{"compound": "δ-AlLiO2", "system": "Cd at the Al position (CdAl), 1 in 10", "method": "GGA-PBEsol", "ΔE_sub [eV]": 7.89}
{"compound": "InMgCa(100)", "space_group": "P4/nmm", "system": "4.4 Å film", "method": "GGA-PBEsol", "surface energy σ [J m⁻²]": 0.77}
{"compound": "GaAuSe2", "space_group": "I-42m", "method": "GGA-PBEsol", "remark": "without LO-TO splitting", "highest-frequency Γ mode without LO–TO splitting [cm^-1]": 250}
{"compound": "MgYbSi", "space_group": "Pnma", "system": "Ag at the Mg position (AgMg), 1 in 8", "method": "mBEEF", "electronic DOS in a window of about ±0.4 eV centered on the Fermi energy [states/eV per atom]": 0.227}
{"compound": "orthorhombic WTe2", "method": "r2SCAN+rVV10", "cell volume per atom [A^3/atom]": 26.3}
{"compound": "Pd2GdSi2", "space_group": "Fmmm", "method": "SevenNet-0 (machine-learned potential)", "VRH shear modulus G [GPa]": 38.73, "polycrystalline Young's modulus (Hill) [GPa]": 105.3, "ν_VRH": 0.359, "polycrystalline longitudinal sound velocity [km/s]": 4.660, "polycrystalline shear wave velocity [km/s]": 2.185, "Debye temperature from elastic constants [K]": 282.3}
{"compound": "Cr2Ti6C3N5", "space_group": "P1", "system": "neutral vacant C site (VC) (site 2 of 3), 32-atom cell, from the pure elements", "method": "vdW-DF2", "remark": "doubtful: it includes the strain energy of another functional's geometry", "E_f [eV]": 0.90}
{"compound": "SnCuCa", "space_group": "Pnma", "system": "In at the Sn position (InSn), 1 in 8", "method": "r²SCAN", "electronic DOS in a window of about ±0.4 eV centered on the Fermi energy [states/eV per atom]": 0.404}
{"compound": "SnGe4SSe4(11-20)", "space_group": "R3m", "system": "5.9 Å film", "method": "HLE16", "theoretical minimum direct band gap [eV]": 1.354}
{"compound": "ilmenite-type ZnSnO3", "space_group": "R-3", "system": "Re substituting for Zn, 1 in 8", "method": "GGA-PBEsol", "remark": "doubtful: differences from other cells or methods may come from unequal k-meshes, smearings or other settings", "largest atomic spin magnetic moment [Bohr magnetons]": 1.590}
{"compound": "SnCdPSb", "space_group": "I2_12_12_1", "system": "Pb at the Sn position (PbSn), 1 in 8", "method": "HSE", "theoretical largest energy gap near the Fermi level [eV]": 0.270, "theoretical energy of the lowest unoccupied state relative to the highest occupied state [eV]": 0.270}
{"compound": "ZnTi3N", "space_group": "Pm-3m", "system": "neutral B interstitial (B_i), 35-atom cell", "method": "HSEsol", "electronic DOS in a window of about ±0.4 eV centered on the Fermi energy [states/eV per atom]": 0.444}
{"compound": "GaAl3La3", "space_group": "Imm2", "method": "SG4", "cell volume per atom [A^3/atom]": 26.4}
{"compound": "BaPt2Cd4", "space_group": "P42/mnm", "system": "Ag substituting for Cd, 1 in 16", "method": "r²SCAN", "electronic DOS in a window of about ±0.4 eV centered on the Fermi energy [states/eV per atom]": 0.331}
{"compound": "Fe3Pt4Ni2", "space_group": "C2/m", "method": "r²SCAN", "ΔEf [eV/atom]": -0.27}
{"compound": "MgTa2O6", "space_group": "P42/mnm", "system": "C substituting for O (site 1 of 2), 1 in 24", "method": "HSE", "theoretical largest energy gap near the Fermi level [eV]": 1.799, "theoretical energy of the lowest unoccupied state relative to the highest occupied state [eV]": 1.799, "total magnetic moment per cell [Bohr magnetons]": 2, "largest atomic spin magnetic moment [Bohr magnetons]": 1.079, "experimental value": "MgTa2O6 (P42/mnm): optical gap = 4.28 eV (at an unstated temperature, from the absorption edge in transmission, on a single crystal)"}
{"compound": "AlInSe2(100)", "space_group": "I4/mcm", "system": "4.1 Å film", "method": "GGA-PBEsol", "remark": "doubtful", "work function [eV]": 5.13}
{"compound": "InPO4", "space_group": "I41/amd", "system": "Cd substituting for In, 1 in 6", "method": "HSE", "theoretical largest energy gap near the Fermi level [eV]": 4.498, "theoretical energy of the lowest unoccupied state relative to the highest occupied state [eV]": 0.000, "total magnetic moment per cell [Bohr magnetons]": 1, "largest atomic spin magnetic moment [Bohr magnetons]": 0.118, "experimental value": "undoped InPO4 (Cmcm): band gap = 3.8 eV"}
{"compound": "NaCoNi2O6", "space_group": "C2/m", "method": "GGA-PBEsol", "Debye temperature from elastic constants [K]": 447.1}
{"compound": "InPt6Co", "space_group": "Pmmm", "system": "Ni at the Co position (NiCo), 1 in 4", "method": "r²SCAN", "electronic DOS in a window of about ±0.4 eV centered on the Fermi energy [states/eV per atom]": 0.805, "spin polarisation near the Fermi level [%]": 5.92, "total magnetic moment per cell [Bohr magnetons]": 1.098, "largest atomic spin magnetic moment [Bohr magnetons]": 2.374}
{"compound": "SnCl2", "space_group": "C2/m", "system": "nanosheet, 1 layer", "method": "rVV10", "E_vac − E_CBM [eV]": 4.48}
{"compound": "Sc6Ga2N", "space_group": "Fm-3m", "system": "(111) surface, 20.1 Å film", "method": "r²SCAN", "work function [eV]": 3.83}
{"compound": "NaH", "space_group": "Fm-3m", "system": "(001) surface, 11.9 Å film", "method": "r2SCAN+D3(BJ)", "remark": "doubtful: it includes the strain energy of another functional's geometry", "surface energy σ [J m⁻²]": 0.36}
{"compound": "Cd3MgSTe3(11-20)", "space_group": "R3m", "system": "4.5 Å film", "method": "r²SCAN", "ionisation energy [eV]": 5.93}
{"compound": "PdPt2Fe3(001)", "space_group": "P2/m", "system": "6.5 Å film", "method": "mTASK", "theoretical bandgap [eV]": 0.00}
{"compound": "HfScBa2O6", "space_group": "Fm-3m", "method": "r2SCAN-L", "electronic DOS in a window of about ±0.4 eV centered on the Fermi energy [states/eV per atom]": 0.734}
{"compound": "GaPd6Ca2", "space_group": "C2/m", "method": "HISS", "theoretical bandgap [eV]": 0.00}
{"compound": "LaY2ScO6", "space_group": "Cm", "method": "BEEF-vdW", "electron band mass [m_0]": 1.98}
{"compound": "Bi2AuAs", "system": "(11-20) slab, about 10 Å thick (on the ordered crystal's own axes)", "method": "GGA-PBEsol", "lattice parameter a [angstrom]": 7.126, "b-axis length [angstrom]": 7.332, "average nearest-neighbor distance [angstrom]": 2.822, "thickness excluding van der Waals radii [angstrom]": 8.331}
{"compound": "ScPoBr", "space_group": "Pmmn", "system": "sheet, 2 layers", "method": "HSE06+D3", "ionisation energy [eV]": 5.01}
{"compound": "Al3Ru4Mo", "space_group": "P4/mmm", "system": "neutral vacant Ru site (VRu), 32-atom cell, from the pure elements", "method": "GGA-PBEsol", "E_f [eV]": 2.17}
{"compound": "Ga3Ni2Ca2(100)", "space_group": "C2/m", "system": "13.4 Å film", "method": "GAM", "work function [eV]": 3.19}